Computed values

crystal	symmetry	case	measured	theory	result
WPt2	Immm	+2% biaxial strain in the (001) plane	-	DFT (r2SCAN)	lattice constant a 2.826 Å; lattice constant b 4.037 Å; lattice constant c 8.192 Å; density 20.40 g/cm³; mean distance to the nearest neighbour 2.711 Å; shortest distance from Pt to its first shell of neighbours 2.692 Å
AgSb3	R-3m	-	-	DFT (r2SCAN)	lattice constant a 4.208 Å; lattice constant c 20.59 Å; density 7.465 g/cm³; mean distance to the nearest neighbour 2.933 Å
L21 MnCo$_2$Si	-	-	a = 5.654 Å (L2_1 Heusler)	DFT (r2SCAN)	lattice constant a 5.584 Å; density 7.663 g/cm³; mean distance to the nearest neighbour 2.418 Å
HfZrSeTe3	Cm	-	-	r²SCAN+D3(BJ)	lattice constant a 14.97 Å; lattice constant b 3.927 Å; lattice constant c 6.799 Å; density 6.819 g/cm³; mean distance to the nearest neighbour 2.774 Å; mean distance from Zr to its 6 nearest neighbours 2.836 Å
InAl$_4$PAs$_4$	Cm	-	-	hybrid DFT (HSE06)	lattice constant a 13.41 Å; lattice constant b 4.044 Å; lattice constant c 9.921 Å; density 3.927 g/cm³; mean distance to the nearest neighbour 2.443 Å; β of the conventional cell 119.6 °
TaO2F	Imma	-	-	hybrid DFT (HSE06)	lattice constant a 5.613 Å; lattice constant b 7.647 Å; lattice constant c 5.641 Å; density 6.362 g/cm³; mean distance to the nearest neighbour 1.945 Å
Ruddlesden-Popper Ba2ZrO4	I4/mmm	-3% biaxial strain in the (001) plane	unstrained Ba2ZrO4 (I4/mmm): a = 4.205, c = 13.587 Å (diffraction)	DFT (r2SCAN)	lattice constant a 4.070 Å; lattice constant c 13.78 Å; density 6.255 g/cm³; mean distance to the nearest neighbour 2.254 Å; shortest distance from Zr to its first shell of neighbours 2.035 Å; longest distance from Zr to its first shell of neighbours 2.154 Å
B$_3$N$_2$P	I$\bar{4}$m2	-	-	DFT-PBEsol	lattice constant a 2.773 Å; lattice constant c 11.86 Å; density 3.329 g/cm³; mean distance to the nearest neighbour 1.670 Å; shortest distance from P to its first shell of neighbours 1.866 Å; longest distance from P to its first shell of neighbours 1.866 Å